First-principles data

vdW-DF predicts that MoTiSe2Te2 (P-6m2, #187) (-0.8% (0001) biaxial strain) has an electronic density of states near the Fermi level (within about 0.2 eV) of 0.535 states/eV per atom.

DFT-LDA gives NaCl-type LaTe an electronic density of states near the Fermi level (within about 0.2 eV) of 0.649 states/eV per atom, a Fermi velocity averaged over the Fermi surface of 6.867 10⁵ m/s, an arithmetic mean of the Voigt and Reuss shear moduli of 24.36 GPa, a Young's modulus E in the Hill approximation of 65.21 GPa, an elastic constant C11 of 174.4 GPa and an elastic constant C12 of 13.61 GPa.

DFT-LDA predicts that WTaCSi (R3m, #160) (+2% (0001) biaxial strain) has an electronic density of states near the Fermi level (within about 0.2 eV) of 0.727 states/eV per atom and a Fermi velocity averaged over the Fermi surface of 4.029 10⁵ m/s.

WC predicts that δ-VN has an electronic density of states near the Fermi level (within about 0.2 eV) of 0.808 states/eV per atom.

DFT-LDA gives Pd2Ge (P63/mmc) an electronic density of states near the Fermi level (within about 0.2 eV) of 0.600 states/eV per atom.

LDA (VWN) gives GeInSbSe4 (R3m, #160) an electronic density of states near the Fermi level (within about 0.2 eV) of 0.372 states/eV per atom.

optB88-vdW gives Cu2CdSiO4 (P-3m1) an electronic density of states near the Fermi level (within about 0.2 eV) of 0.418 states/eV per atom.

DFT-LDA predicts that Al2NiPt (Pmn21, #31) has an electronic density of states near the Fermi level (within about 0.2 eV) of 0.355 states/eV per atom.

GGA-PBEsol gives Sn5Ge4Si (Cm) (+3% uniaxial strain along [010], other dimensions held) an electronic density of states near the Fermi level (within about 0.2 eV) of 0.089 states/eV per atom, an E_strain of 6.785 meV per atom and a uniaxial stress σ (positive in tension) of 2.638 GPa.

PW91 gives IrMn3 (P63/mmc, #194) an electronic density of states near the Fermi level (within about 0.2 eV) of 1.105 states/eV per atom.

DFT-LDA gives TiBiO3 (Pm-3m, #221) (P = 6 GPa) an electronic density of states near the Fermi level (within about 0.2 eV) of 0.433 states/eV per atom.

GGA-PBE gives Ni2TiHfSi4 (Pm, #6) an electronic density of states near the Fermi level (within about 0.2 eV) of 0.575 states/eV per atom.

GGA-PBEsol gives TiSi (Cmmm, #65) ([010], [001] shear strain component = +3.38%) an electronic density of states near the Fermi level (within about 0.2 eV) of 0.543 states/eV per atom, a Fermi velocity averaged over the Fermi surface of 4.396 10⁵ m/s, an E_strain of 0.264 meV per atom and a shear stress σs of 0.364 GPa.

rSCAN predicts that Al2Ca (P6/mmm, #191) (P6/mmm symmetry prior to optimization) has an electronic density of states near the Fermi level (within about 0.2 eV) of 0.420 states/eV per atom and a Fermi velocity averaged over the Fermi surface of 7.770 10⁵ m/s.

LDA (VWN) predicts that Zr2CTe (P63/mmc, #194) has an electronic density of states near the Fermi level (within about 0.2 eV) of 0.249 states/eV per atom.

DFT-LDA predicts that ScN (Fm-3m) (on the lattice of TiN) has an electronic density of states near the Fermi level (within about 0.2 eV) of 0.049 states/eV per atom, an arithmetic mean of the Voigt and Reuss shear moduli of 254.1 GPa, a Young's modulus E in the Hill approximation of 640.6 GPa, an elastic constant C11 of 963.8 GPa, an elastic constant C12 of 186.9 GPa and an elastic constant C44 of 190.0 GPa.

RPBE predicts that Sn2CuAg5 (Pm, #6) (under uniaxial strain of +0.5% in the [001] direction) has an electronic density of states near the Fermi level (within about 0.2 eV) of 0.253 states/eV per atom.

RPBE gives TiRuNbN3 (P3m1) an electronic density of states near the Fermi level (within about 0.2 eV) of 0.352 states/eV per atom.

LAK predicts that Al2B2N3Sb (P-6m2) has an electronic density of states near the Fermi level (within about 0.2 eV) of 0.457 states/eV per atom.

GGA-PBEsol gives Eu3O2S (P-3m1, #164) an electronic density of states near the Fermi level (within about 0.2 eV) of 1.418 states/eV per atom, a spin polarization around the Fermi energy of 90.99 % and a maximum local spin moment of 6.559 μB.

In experiments on unstrained SnMn3C (cubic antiperovskite, Pm-3m), the ordered moment is 2.4 μB (powder, for Mn, neutron diffraction). GGA-PBEsol predicts that SnMn3C (Pm-3m, #221) (+1.2% (111) biaxial strain) has an electronic density of states near the Fermi level (within about 0.2 eV) of 0.777 states/eV per atom, a spin polarization around the Fermi energy of -38.24 %, a maximum local spin moment of 1.081 μB, an E_strain of 4.090 meV per atom and a mean in-plane stress (negative in compression) of 4.739 GPa.

GGA-PBEsol gives IrTiO4 (Cmmm, #65) an electronic density of states near the Fermi level (within about 0.2 eV) of 0.368 states/eV per atom, an arithmetic mean of the Voigt and Reuss shear moduli of 99.90 GPa, a Young's modulus E in the Hill approximation of 265.8 GPa, a Poisson's ratio (Voigt–Reuss–Hill average) of 0.330, an isotropic aggregate VP of 7.019 km s⁻¹ and a transverse elastic wave velocity in the polycrystal of 3.532 km s⁻¹.

GGA-PBE gives RuNb (R-3m, #166) an electronic density of states near the Fermi level (within about 0.2 eV) of 1.250 states/eV per atom and a Fermi velocity averaged over the Fermi surface of 4.290 10⁵ m/s.

revPBE gives CdMnO2 (R-3m) (+2.25% biaxial strain in the (0001) plane) (remark: not the ground state; doubtful) an electronic density of states near the Fermi level (within about 0.2 eV) of 0.134 states/eV per atom and a spin polarization around the Fermi energy of 85.18 %.

GGA-PBEsol gives MnFe2Ni (P3m1) (remark: doubtful) an electronic density of states near the Fermi level (within about 0.2 eV) of 1.278 states/eV per atom, a Fermi velocity averaged over the Fermi surface of 2.503 10⁵ m/s, a spin polarization around the Fermi energy of -6.99 % and a maximum local spin moment of 1.955 μB.

GGA-PBEsol gives cubic Laves phase Zn2Zr an electronic density of states near the Fermi level (within about 0.2 eV) of 1.266 states/eV per atom.

rev-vdW-DF2 gives TlMn2S2 (I4/mmm, #139) an electronic density of states near the Fermi level (within about 0.2 eV) of 0.796 states/eV per atom, a spin polarization around the Fermi energy of -37.26 % and a maximum local spin moment of 0.806 μB.

GGA-PBE predicts that CSi7 (R3m, #160) has an electronic density of states near the Fermi level (within about 0.2 eV) of 0.064 states/eV per atom.

SCAN predicts that Th2BiN2 (I4/mmm) (at 4 GPa) has an electronic density of states near the Fermi level (within about 0.2 eV) of 0.181 states/eV per atom.

GGA-PBEsol predicts that RuIrGeSi (Pmn21) has an electronic density of states near the Fermi level (within about 0.2 eV) of 0.319 states/eV per atom.

DFT-LDA gives Ga2NAs (R3m, #160) ([11-20], [0001] shear strain component = +2.25%) an electronic density of states near the Fermi level (within about 0.2 eV) of 0.147 states/eV per atom.

vdW-DF-cx predicts that FePtPdNi (R3m) (-1% biaxial strain in the (10-10) plane) has an electronic density of states near the Fermi level (within about 0.2 eV) of 0.992 states/eV per atom, a Fermi velocity averaged over the Fermi surface of 3.439 10⁵ m/s, a spin polarization around the Fermi energy of -45.05 % and a maximum local spin moment of 2.792 μB.